Computed values

Crystal	Space group	Method	Remark	Result	experiment
Ag$_2$Cl$_3$HgI	#8	r²SCAN+rVV10	-	theoretical least direct gap 1.37 eV; theoretical band gap with spin-orbit coupling 1.25 eV	-
tetragonal FLaO	-	hybrid DFT (HSE06)	-	theoretical least direct gap 6.46 eV; theoretical band gap with spin-orbit coupling 6.36 eV	-
DyZnPO	R-3m	hybrid DFT (HSE06)	4f levels left out	theoretical least direct gap 2.03 eV	-
HLi$_2$N	#62	hybrid DFT (HSE06)	-	theoretical least direct gap 3.75 eV; theoretical band gap with spin-orbit coupling 3.75 eV	-
Hg3SnTe2F6	P-3m1	hybrid DFT (HSE06)	-	theoretical least direct gap 3.55 eV; theoretical band gap with spin-orbit coupling 3.20 eV; theoretical least direct gap with spin-orbit coupling 3.40 eV	-
Cl$_5$LaZn	#15	r²SCAN+rVV10	-	theoretical least direct gap 4.88 eV	-
C$_{14}$H$_8$Mn$_2$N$_2$O$_{10}$	#14	hybrid DFT (HSE06)	-	theoretical least direct gap 2.71 eV	-
C14H11Cl2NO	Cc	hybrid DFT (HSE06)	-	theoretical least direct gap 4.52 eV; theoretical band gap with spin-orbit coupling 4.44 eV	-
Ba2FeTaO6	Fm-3m	hybrid DFT (HSE06)	-	theoretical least direct gap 3.46 eV; theoretical band gap with spin-orbit coupling 3.37 eV	-
CaSe	#160	r²SCAN+rVV10	-	theoretical least direct gap 3.27 eV	CaSe (Fm-3m): smallest direct gap = 4.9 eV (at an unstated temperature)
Ce$_2$Hf$_2$O$_5$S$_2$	#139	hybrid DFT (HSE06)	-	theoretical least direct gap 2.49 eV	-
K6O(AsO4)Cl	F-43m	hybrid DFT (HSE06)	-	theoretical least direct gap 3.07 eV; theoretical band gap with spin-orbit coupling 3.03 eV	-